First-principles data

When 1T-TiSe2 (P-3m1) is calculated with PBEsol, Reuss's bound, as under hydrostatic pressure, the bulk modulus B0 is 30 GPa.
As measured, Cd (P63/mmc) has a bulk modulus of 46.7 GPa (hcp). We ran optB86b-vdW, Reuss's bound, as under hydrostatic pressure on hcp Cd and found that its bulk modulus B0 is 46 GPa.
When Os (P63/mmc) is measured, the bulk modulus is 395 GPa (quasi-hydrostatic, helium pressure medium, high-pressure compression). We ran PBE+D3 on hexagonal close-packed Os and found that its bulk modulus B0 is 422 GPa.
When CrO2Pd (R-3m) is calculated with HSE06+D3, the bulk modulus B0 is 204 GPa.
We ran vdW-DF-cx on LiCrGe2O6 (P21/c) and found that its bulk modulus B0 is 109 GPa.
As measured, TbN (Fm-3m) has a bulk modulus of 176 GPa (high-pressure X-ray powder diffraction to 43 GPa). We ran r²SCAN+D3 on TbN (Fm-3m) and found that its bulk modulus B0 is 175 GPa.
Experimentally, MnO4W (P2/c) has a bulk modulus of 131 GPa (single crystal, high-pressure single-crystal diffraction of Macavei and Schulz). We ran r²SCAN, under hydrostatic pressure on hübnerite (MnO4W) and found that its bulk modulus B0 is 138 GPa.
As measured, ZnCr2S4 (Fd-3m) has a bulk modulus of 96 GPa (300 K, synchrotron powder XRD in a diamond anvil cell with helium). We ran PBE+U on spinel ZnCr2S4 (Fd-3m) and found that its bulk modulus B0 is 83 GPa.
In experiments on GeO2 (P42/mnm), the bulk modulus is 257.6 GPa (rutile, ultrasonics). When rutile GeO2 (P4_2/mnm) (on the r2SCAN structure) is calculated with RPA (remark: Reuss's bound; only a stand-in for this quantity), the bulk modulus B0 is 249 GPa.
Experimentally, CuMnO2 (C2/m) has a bulk modulus of 116 GPa (monoclinic distorted delafossite, powder, synchrotron XRD in diamond anvil cell). When crednerite CuMnO2 is calculated with vdW-DF-cx, Reuss's bound, as under hydrostatic pressure, the bulk modulus B0 is 101 GPa.
In the lab, Al (Fm-3m) shows a bulk modulus of 75 GPa (adiabatic). When Al is calculated with r²SCAN+D4, the bulk modulus B0 is 97 GPa.
As measured, NNaO2 (Imm2) has a bulk modulus of 21.9 GPa (single crystal, diamond-anvil single-crystal XRD). When NNaO2 (Imm2) is calculated with SCAN, the bulk modulus B0 is 32 GPa.
When L12 Ni3Si is calculated with r2SCAN, the bulk modulus B0 is 241 GPa.
Measurements on Al2Ca3O12Si3 (Ia-3d) find a bulk modulus of 167 GPa (isothermal). We ran RPBE on Al2Ca3O12Si3 (Ia-3d) and found that its bulk modulus B0 is 141 GPa.
Experiment gives BaF2 (Fm-3m) a bulk modulus of 58.12 GPa (fluorite, 298 K, adiabatic, pulse superposition). We ran PBE on frankdicksonite (BaF2) and found that its bulk modulus B0 is 54 GPa.
As measured, CeIn5Rh (P4/mmm) has a bulk modulus of 82.5 GPa (tetragonal HoCoGa5 type, single crystal, 300 K, resonant ultrasound spectroscopy). When CeIn5Rh (P4/mmm) is calculated with r²SCAN, Reuss's bound at 300 K, the bulk modulus B0 is 70 GPa.
Experimentally, LiCl (Fm-3m) has a bulk modulus of 31.53 GPa (rock salt, single crystal, from stiffness constants). When rock-salt LiCl (Fm-3m) (on the r2SCAN structure) is calculated with AFQMC, under hydrostatic pressure (remark: in a supercell of 8 atoms, carried to the infinite crystal by the RPA), the bulk modulus B0 is 38 GPa.
When NbRh3 (Pm-3m) is calculated with SCAN, the bulk modulus B0 is 282 GPa.
In experiments on Mn3O4 (I41/amd), the bulk modulus is 137 GPa (hausmannite, powder, isothermal, K' assumed 4, diamond anvil cell XRD). When Mn3O4 (I4_1/amd) is calculated with r²SCAN0, the bulk modulus B0 is 155 GPa.
In experiments on Be4H2O9Si2 (Cmc21), the bulk modulus is 70 GPa (bertrandite, single crystal, isothermal, static compression). When bertrandite Be4H2O9Si2 is calculated with r²SCAN+D3, Reuss's bound, as under hydrostatic pressure, the bulk modulus B0 is 73 GPa.
As measured, CFe3 (Pnma) has a bulk modulus of 179.4 GPa (orthorhombic cementite, powder, 300 K, x-ray diffraction compression data). We ran revPBE+D3 on cementite (CFe3) and found that its bulk modulus B0 is 226 GPa.
Experiment gives CeCoIn5 (P4/mmm) a bulk modulus of 72.8 GPa. When CeCoIn5 (P4/mmm) is calculated with PBEsol, the bulk modulus B0 is 78 GPa.
When kagome Bi5CsTi3 is calculated with revTPSS, the bulk modulus B0 is 26 GPa.
We ran vdW-DF-cx, Reuss's bound, as under hydrostatic pressure on Ca2CuO3 (Immm) and found that its bulk modulus B0 is 116 GPa.